Computed values

With GGA-PBEsol, we obtain for Mo₆C₅ (C2/m, no. 12) a volume of 11 Å³/atom.

Calculations on CsTlF₂ (Amm2, no. 38) with PET-MAD-S 1.6 (machine-learned potential) yield a volume of 25 Å³/atom.

With r²SCAN+D3(BJ), we obtain for gallium(II) sulfide (R3̄m, no. 166) a volume of 22 Å³/atom. Experiment gives GaS (P63/mmc) a volume of 21.57 Å³/atom (diffraction).

Calculations on K3BP2 (C2/c) with GGA-PBEsol yield a volume of 28 Å³/atom. When K3BP2 (C2/c) is measured, the volume is 29.20 Å³/atom (diffraction).